First-principles data

Experiment gives Cu (Fm-3m) a volume of 11.81 Å³/atom (diffraction). Calculations on fcc Cu with DFT-PBE yield an average volume per atom of 12 Å³/atom.
When MgSiO3 (R-3) is measured, the volume is 8.75 Å³/atom (diffraction). Calculations on akimotoite (MgSiO<sub>3</sub>) (R-3) with DFT (LDA) yield an average volume per atom of 9 Å³/atom.
With DFT-r2SCAN, we obtain for L11 AgPt (R-3m) an average volume per atom of 16 Å³/atom.
Calculations on Ga<sub>2</sub>Ge (I4/mcm) with MACE-MPA-0 (machine-learned potential) yield an average volume per atom of 20 Å³/atom.
Calculations on AlBaSiH (P3m1) ([0001] axis strained uniaxially by -0.8%) with PET-MAD-S 1.6 (machine-learned potential) yield an average volume per atom of 21 Å³/atom.
As measured, Ir (Fm-3m) at ambient pressure has a volume of 14.15 Å³/atom (diffraction). With DFT-PBE, we obtain for fcc Ir (Fm-3m) (at 8 GPa) an average volume per atom of 14 Å³/atom.
With PET-OMAD-S (machine-learned potential), we obtain for Ti<sub>3</sub>ZrO<sub>8</sub> (C222) an average volume per atom of 12 Å³/atom.
Experiment gives TaC (Fm-3m) a volume of 11.04 Å³/atom (diffraction). With DFT-PBEsol, we obtain for TaC (P-62m) an average volume per atom of 12 Å³/atom.